First-principles data

Rh2O3(II)-type Ga₂O₃, (010) in-plane biaxial strain of +1%, no out-of-plane cell relaxation by DSH -> computed minimum direct band gap 5.431 eV [experiment: unstrained Ga2O3 (β, C2/m): smallest direct gap 4.9 eV (ARPES)]
ordered Ge₀.₁₂₅Si₀.₈₇₅ (Cm, no. 8), (001) biaxial strain, ε = -0.8% by HSE06 -> computed minimum direct band gap 1.479 eV, E(ε) − E(0) 1.650 meV atom⁻¹, direction-averaged in-plane stress σip (positive for tension) -1.633 GPa
tetradymite (Bi2Te2S) (R-3m) by rVV10 -> atomic volume 33 Å³ per atom [experiment: volume 32.29 Å³/atom (diffraction)]
CHf₂N₃Ti₂ (Imm2, no. 44) by HSE06 -> D(E) averaged from about 0.2 eV below to about 0.2 eV above EF 0.257 states/eV per atom
BrF₄I₃Rb₄ (Amm2, no. 38) by HISS -> hole effective mass mh* harmonically averaged over directions 1.222 m_0, Hill-averaged shear modulus GH 5.14 GPa, aggregate Young's modulus Y (VRH) 13.99 GPa, highest phonon frequency at q = 0 for the cell used in the calculation 262.9 cm⁻¹, mixing energy relative to RbBrF and RbIF in the I4/mmm structure -8.428 meV atom⁻¹, Poisson's ratio (Voigt–Reuss–Hill average) 0.362
Au₄HfMn (P4/mmm, no. 123), under 4 GPa pressure by MS-B86bl -> net magnetization 0.7 μB per atom
Mo2Co3Cu (P-6m2) by HSE12 -> computed Eg 0.0 eV
ordered InSe₀.₅S₀.₅ (Pmn2₁, no. 31) by HSE06 -> computed Eg 1.9 eV